Formula & Symmetry & Case & lab value & Method & Remark & Result \\
\hline
ScTe & P63/mmc & Cl substituting for Te (site 2 of 2), 1 in 16 & - & PBEsol & - & substitutional energy 0.50 eV \\
Bi2Sb4Se3Te6 & P3m1 & Mg substituting for Bi (next to 6 Te), 1 in 6 & - & PET-OMat-S+D3(BJ) (machine-learned potential) & - & substitutional energy -1.00 eV \\
Hf$_{8}$C$_{3}$N$_{3}$S$_{2}$ & P-3m1, #164 & point defect Vac$_{Hf}$ (q = 0) (next to 6 N), 48 atoms/cell & - & r2SCAN & - & average outward movement of the atoms coordinating the defect site 0.123 angstrom; largest displacement of a host atom 0.148 angstrom \\
Ag-Al compound Ag$_{5}$Al$_{3}$ & - & film with its surfaces parallel to the (100) planes, ~9 Å thick ({103} of the parent tetragonal lattice), outermost Ag replaced by Au & - & PBEsol & - & work function Φ 4.59 eV \\
MgGaAs (magnesium gallium arsenide) & C2, #5 & (100) facet, t$_{film}$ = 7.4 Å & - & r2SCAN & - & ionisation energy 4.57 eV \\
Ba$_{2}$UCuO$_{6}$ (barium uranium copper oxide) & I4/m, #87 & point defect H$_{O}$ (4-fold site), 1-in-18 replacement & - & SevenNet-0 (machine-learned potential) & - & substitutional energy 3.11 eV \\
RhSn2 & I4/mcm & As substituting for Sn, 6.25% As & - & PBEsol+DMFT & - & largest lasting magnetic moment of any d shell in the paramagnetic regime 0.060 Bohr magnetons; maximum short-time (τ = 0) d-shell moment 1.165 Bohr magnetons \\
Sr-Ag-In compound SrAgIn & P-62m, #189 & - & - & HSE06 & doubtful: it includes the strain energy of another functional's geometry & formation energy -0.38 eV atom⁻¹ \\
Ta2Te3 & P21/m & sheet, 1 layer & - & HSE06+D3(BJ) & doubtful: it includes the strain energy of another functional's geometry & formation energy -0.16 eV atom⁻¹ \\
La6IrRhO14 & C2/m & - & - & PBEsol+SOC & doubtful & electronic density of states near the Fermi level (within about 0.4 eV) 0.548 states/eV per atom; maximum atom-resolved spin moment 0.028 Bohr magnetons; La$_{3}$IrO$_{7}$–La$_{3}$RhO$_{7}$ mixing energy (Cmcm endmembers as reference) -0.850 meV/atom \\
Ti3MoRh2 & P-3m1 & (10-10) surface, 3.8 Å film & - & HSE06 & doubtful: it includes the strain energy of another functional's geometry & surface energy 2.69 J m⁻² \\
Fe-Co-Ni compound Fe$_{3}$CoNi & R3m, #160 & (11-20) facet, t$_{film}$ = 7.4 Å & - & r2SCAN & not the ground state & work function Φ 4.13 eV \\
Ta$_{4}$GaGeC$_{2}$ & P-6m2, #187 & - & - & SevenNet-l3i5 (machine-learned potential) & - & mean atomic volume 14.4 Å³ per atom \\
TiAl2 & Pmmn & (010) surface, 3.7 Å film & - & LDA & doubtful: it includes the strain energy of another functional's geometry & surface energy 1.73 J m⁻² \\
BeCdSe2 & Pmn21 & (100) surface, 5.8 Å film & - & r2SCAN & - & ionisation energy 6.20 eV \\
L12 TiIr$_{3}$(311) slab & Pm-3m, #221 & t$_{film}$ = 5.8 Å & - & vdW-DF-C09 & doubtful: it includes the strain energy of another functional's geometry & surface energy 3.87 J m⁻² \\
Ti$_{4}$In$_{2}$C (titanium indium carbide) & I4$_{1}$/amd, #141 & (001) facet, t$_{film}$ = 12.7 Å & - & HSE12s & - & work function Φ 4.00 eV \\
Mn-Co-Pt compound MnCoPt$_{6}$ & P4/mmm, #123 & point defect Co$_{Pt}$ (q = 0) (next to 4 Co and 8 Pt), 32 atoms/cell & - & PBEsol & not the ground state & electronic density of states near the Fermi level (within about 0.4 eV) 1.095 states/eV per atom; spin polarization P close to the Fermi level -24.00 %; maximum atom-resolved spin moment 3.778 Bohr magnetons \\
MgHf2C & R-3m & (11-20) surface, 6.5 Å film & - & TM & doubtful: it includes the strain energy of another functional's geometry & surface energy 2.38 J m⁻² \\
Ti$_{6}$Bi$_{2}$P (titanium bismuth phosphide) & - & film with its surfaces parallel to the (10-10) planes, ~12 Å thick, indexed on the ordered crystal's axes & - & LDA & - & work function Φ 3.81 eV \\
Ti-Ag compound Ti$_{2}$Ag$_{3}$ & P4/nmm, #129 & (100) facet, t$_{film}$ = 10.0 Å & - & HSE06 & doubtful: it includes the strain energy of another functional's geometry & surface energy 1.44 J m⁻² \\
SrYAuSe$_{3}$ (strontium yttrium gold selenide) & P2$_{1}$/m, #11 & (010) facet, t$_{film}$ = 4.1 Å & - & HSE12 & - & calculated smallest direct gap 2.528 eV \\
MnSe (manganese monoselenide) & P4/nmm, #129 & - & - & r2SCAN+rVV10 & - & electronic density of states near the Fermi level (within about 0.4 eV) 0.003 states/eV per atom; maximum atom-resolved spin moment 4.069 Bohr magnetons \\
YMnSi (yttrium manganese silicide) & Pnma, #62 & - & - & HSE06 & - & electronic density of states near the Fermi level (within about 0.4 eV) 0.508 states/eV per atom; maximum atom-resolved spin moment 4.133 Bohr magnetons \\
V$_{2}$O$_{5}$ (divanadium pentoxide) & Cc, #9 & - & V2O5 (orthorhombic Pmmn): optical gap = 2.08 eV (powder, 300 K, UV-vis diffuse reflectance) & LC-ωPBE & - & calculated maximum bandgap in the neighbourhood of the Fermi energy 8.214 eV; calculated highest occupied to lowest unoccupied eigenvalue gap 8.214 eV \\
BaSbGaS4 & P21/m & Br substituting for S (site 1 of 3), 1 in 16 & - & PBEsol & - & lattice parameter a 7.001 angstrom; lattice parameter b 6.717 angstrom; lattice parameter c 8.238 angstrom; average nearest-neighbor distance at the doped site 2.493 angstrom; volumetric strain based on volume per atom 2.433 % \\
La$_{2}$AgP$_{2}$O & C2/m, #12 & - & - & r2SCAN+D3(BJ) & - & mean atomic volume 20.8 Å³ per atom \\
SnTeO$_{5}$ & C2/c, #15 & - & - & PBEsol & - & mean atomic volume 15.6 Å³ per atom \\
Rh-Co-Al compound RhCoAl$_{2}$ & Fm-3m, #225 & - & - & HSE06 & - & electronic density of states near the Fermi level (within about 0.4 eV) 0.221 states/eV per atom \\
CdHgZnS$_{3}$ (cadmium mercury zinc sulfide) & Pmm2, #25 & point defect H$_{i}$ (q = 0), pure-element reservoirs, 24-atom supercell & - & PBEsol & - & formation energy 1.36 eV \\
Ru-Cu-Ni compound RuCu$_{4}$Ni$_{4}$ & I4/mmm, #139 & - & - & PBEsol & - & Poisson's ratio (Voigt–Reuss–Hill average) 0.333; longitudinal wave speed c$_{L}$ in a polycrystal 5.655 km s⁻¹; S-wave velocity of the polycrystalline material 2.829 km s⁻¹; θ$_{D}$ from elastic constants 422.2 K \\
CoPdAs6 & C2/m & - & - & r2SCAN & - & lattice parameter a 11.86 angstrom; lattice parameter b 8.417 angstrom; lattice parameter c 8.452 angstrom \\